Computed values

Ga4AlP5 [Imm2], -1.5% biaxial strain in the (010) plane
functional: HSE06@PBE
theoretical electronic band gap: 2.1 eV

SrSnS3 [Pnma, orthorhombic]
functional: MACE-MPA-0 (machine-learned potential)
V/N: 23 Å3/atom

GeSi2N4 [P21/m], +1.6% uniaxial strain along [001]
functional: GFN1-xTB (tight binding)
average electron effective mass: 0.91 m_0

PtNi3Ge2Si2 [Pm]
functional: AM05
V/N: 13 Å3/atom

NiCu7 [C2/m, monoclinic], +2.4% (001) biaxial strain, out-of-plane dimension fixed
functional: GFN1-xTB (tight binding)
elastic strain energy: 8.447 meV per atom
avg. in-plane stress (+ = tension): 3.327 GPa

germanium(II) fluoride (GeF2) [P212121, orthorhombic]
functional: rev-vdW-DF2
V/N: 16 Å3/atom
observed: volume = 16.73 Å³/atom (diffraction)

rock-salt LiCl [Fm-3m], +2% biaxial strain in the (001) plane, other dimensions held
functional: r2SCAN meta-GGA
remark: doubtful
hole effective mass (harmonic mean over directions): 1.197 m_0

Pb2ZrGeN4 [Cm], at 15 GPa
functional: DFT (PBEsol)
a-axis lattice constant: 9.276 Å
cell length b: 5.633 Å
cell length c: 5.284 Å
calculated density: 9.276 g cm⁻³
mean nearest-neighbour distance: 1.949 Å
shortest Ge–neighbor distance in the first coordination shell: 1.800 Å